Computed values

According to PBEsol on HSE06 bands + spin-orbit coupling, half-Heusler IrNbGe (-1.5% uniaxial strain along [111]) has a 300 K electron mobility averaged over x, y and z of 730.6 cm²/Vs, a μ$_{e}$ along the stress axis at 300 K of 715.1 cm²/Vs, a mean electron mobility transverse to the applied stress at 300 K of 738.3 cm²/Vs, a μ$_{h}$ (300 K, directional average) of 131.8 cm²/Vs, a longitudinal hole mobility μ$_{h}$ (along the stress, T = 300 K) of 129.6 cm²/Vs and an average μ$_{h}$ normal to the stress axis at 300 K of 132.9 cm²/Vs.

According to PBEsol on HSE06 bands + spin-orbit coupling, Ga2TeS (R3m) has a 300 K electron mobility averaged over x, y and z of 512.5 cm²/Vs, a μ$_{n}$ (⊥ c, T = 300 K) of 454.7 cm²/Vs, a c-axis electron mobility at 300 K of 628.2 cm²/Vs, a μ$_{h}$ (300 K, directional average) of 135.6 cm²/Vs, a basal-plane hole mobility at 300 K of 201.3 cm²/Vs and a mobility of holes in the c direction at 300 K of 4.306 cm²/Vs.

At the PBEsol on HSE06 bands + spin-orbit coupling level, ordered Ge$_{0.125}$Si$_{0.875}$ (Pmm2) (+3% uniaxial strain along [001]) (remark: doubtful) shows a 300 K electron mobility averaged over x, y and z of 698.1 cm²/Vs, a μ$_{e}$ along the stress axis at 300 K of 1041 cm²/Vs, a mean electron mobility transverse to the applied stress at 300 K of 526.5 cm²/Vs, a μ$_{h}$ (300 K, directional average) of 1850 cm²/Vs, a longitudinal hole mobility μ$_{h}$ (along the stress, T = 300 K) of 1791 cm²/Vs and an average μ$_{h}$ normal to the stress axis at 300 K of 1880 cm²/Vs.

According to PBEsol on HSE06 bands + spin-orbit coupling, Si$_{3}$Ge$_{2}$Sn (I$\bar{4}$m2) (remark: doubtful) has a 300 K electron mobility averaged over x, y and z of 660.2 cm²/Vs, a μ$_{n}$ (⊥ c, T = 300 K) of 955.1 cm²/Vs, a c-axis electron mobility at 300 K of 70.54 cm²/Vs, a μ$_{e}$ along the stress axis at 300 K of 70.54 cm²/Vs and a mean electron mobility transverse to the applied stress at 300 K of 955.1 cm²/Vs.

At the PBEsol on HSE06 bands + spin-orbit coupling level, BeO (P42/mnm) shows a 300 K electron mobility averaged over x, y and z of 431.4 cm²/Vs, a μ$_{n}$ (⊥ c, T = 300 K) of 407.1 cm²/Vs, a c-axis electron mobility at 300 K of 480.0 cm²/Vs, an average electron mobility in the strained plane at 300 K of 407.1 cm²/Vs and a μ$_{e}$,⊥(300 K) along the strain-plane normal of 480.0 cm²/Vs.

When ZnLiAs (F-43m) is measured, the electron mobility is 4.8 cm²/(V s) and the hole mobility is 30 cm²/(V s) (1e+17 carriers per cm³, 295 K, Hall mobility, Hall effect). At the PBEsol on HSE06 bands + spin-orbit coupling level, ZnLiAs (P6$_{3}$mc) shows a 300 K electron mobility averaged over x, y and z of 1199 cm²/Vs, a μ$_{n}$ (⊥ c, T = 300 K) of 999.6 cm²/Vs, a c-axis electron mobility at 300 K of 1597 cm²/Vs, a μ$_{h}$ (300 K, directional average) of 355.9 cm²/Vs, a basal-plane hole mobility at 300 K of 170.2 cm²/Vs and a mobility of holes in the c direction at 300 K of 727.1 cm²/Vs.

At the PBEsol on HSE06 bands + spin-orbit coupling level, AuBa$_{2}$As (R3m) shows a 300 K electron mobility averaged over x, y and z of 89.84 cm²/Vs, a μ$_{n}$ (⊥ c, T = 300 K) of 91.49 cm²/Vs and a c-axis electron mobility at 300 K of 86.54 cm²/Vs.

According to PBEsol on HSE06 bands + spin-orbit coupling, Li6AsSb (P-6m2) has a 300 K electron mobility averaged over x, y and z of 222.5 cm²/Vs, a μ$_{n}$ (⊥ c, T = 300 K) of 209.2 cm²/Vs, a c-axis electron mobility at 300 K of 249.0 cm²/Vs, a μ$_{h}$ (300 K, directional average) of 105.8 cm²/Vs, a basal-plane hole mobility at 300 K of 149.0 cm²/Vs and a mobility of holes in the c direction at 300 K of 19.46 cm²/Vs.

Experiment gives unstrained AlN (P63mc) an electron mobility of 426 cm²/(V s). Experiment gives unstrained AlN (wurtzite, P63mc) a hole mobility of 14 cm²/(V s) (300 K, intrinsic). At the PBEsol on HSE06 bands + spin-orbit coupling level, AlN (Fm$\bar{3}$m) (+1% biaxial strain in the (001) plane) shows a 300 K electron mobility averaged over x, y and z of 771.9 cm²/Vs, an average electron mobility in the strained plane at 300 K of 859.9 cm²/Vs, a μ$_{e}$,⊥(300 K) along the strain-plane normal of 595.9 cm²/Vs, a μ$_{h}$ (300 K, directional average) of 99.23 cm²/Vs, a hole mobility at 300 K averaged over directions in the strained plane of 100.4 cm²/Vs and a hole mobility μ$_{h}$ normal to the plane of strain at 300 K of 96.94 cm²/Vs.

At the PBEsol on HSE06 bands + spin-orbit coupling level, 1T-HfS2 (P-3m1) shows a 300 K electron mobility averaged over x, y and z of 28.88 cm²/Vs, a μ$_{n}$ (⊥ c, T = 300 K) of 37.16 cm²/Vs, a c-axis electron mobility at 300 K of 12.33 cm²/Vs, a μ$_{e}$ along the stress axis at 300 K of 37.16 cm²/Vs, a mean electron mobility transverse to the applied stress at 300 K of 24.74 cm²/Vs and a μ$_{h}$ (300 K, directional average) of 22.22 cm²/Vs.

According to PBEsol on HSE06 bands + spin-orbit coupling, Al$_{2}$GaScN$_{4}$ (P2/m) has a 300 K electron mobility averaged over x, y and z of 539.4 cm²/Vs and a μ$_{h}$ (300 K, directional average) of 112.3 cm²/Vs.

At the PBEsol on HSE06 bands + spin-orbit coupling level, half-Heusler PdYSb shows a 300 K electron mobility averaged over x, y and z of 116.7 cm²/Vs and a μ$_{h}$ (300 K, directional average) of 1274 cm²/Vs.

At the PBEsol on HSE06 bands + spin-orbit coupling level, ordered SrS$_{0.5}$Se$_{0.5}$ (P4/mmm) (-0.75% biaxial strain in the (110) plane) shows a 300 K electron mobility averaged over x, y and z of 50.69 cm²/Vs, an average electron mobility in the strained plane at 300 K of 49.64 cm²/Vs and a μ$_{e}$,⊥(300 K) along the strain-plane normal of 52.77 cm²/Vs.

At the PBEsol on HSE06 bands + spin-orbit coupling level, Ga2AlN3 (I-4m2) (-0.75% biaxial strain in the (110) plane) shows a 300 K electron mobility averaged over x, y and z of 1313 cm²/Vs, an average electron mobility in the strained plane at 300 K of 1310 cm²/Vs, a μ$_{e}$,⊥(300 K) along the strain-plane normal of 1321 cm²/Vs, a μ$_{h}$ (300 K, directional average) of 84.45 cm²/Vs, a hole mobility at 300 K averaged over directions in the strained plane of 86.97 cm²/Vs and a hole mobility μ$_{h}$ normal to the plane of strain at 300 K of 79.41 cm²/Vs.

In the lab, Ga0.25Al0.75N (alloy, P63mc) shows an electron mobility of 26 cm²/(V s) (film, 5.6e+18 carriers per cm³, n-type, Si-doped). According to PBEsol on HSE06 bands + spin-orbit coupling, ordered Ga$_{0.25}$Al$_{0.75}$N (P3m1) (+1.5% uniaxial strain along [0001]) has a 300 K electron mobility averaged over x, y and z of 980.4 cm²/Vs, a μ$_{e}$ along the stress axis at 300 K of 855.4 cm²/Vs, a mean electron mobility transverse to the applied stress at 300 K of 1043 cm²/Vs, a μ$_{h}$ (300 K, directional average) of 27.05 cm²/Vs, a longitudinal hole mobility μ$_{h}$ (along the stress, T = 300 K) of 0.257 cm²/Vs and an average μ$_{h}$ normal to the stress axis at 300 K of 40.45 cm²/Vs.

According to PBEsol on HSE06 bands + spin-orbit coupling, B2PAs (I-42d) has a 300 K electron mobility averaged over x, y and z of 1631 cm²/Vs, a μ$_{n}$ (⊥ c, T = 300 K) of 2219 cm²/Vs, a c-axis electron mobility at 300 K of 455.3 cm²/Vs, an average electron mobility in the strained plane at 300 K of 1337 cm²/Vs, a μ$_{e}$,⊥(300 K) along the strain-plane normal of 2219 cm²/Vs and a μ$_{h}$ (300 K, directional average) of 1310 cm²/Vs.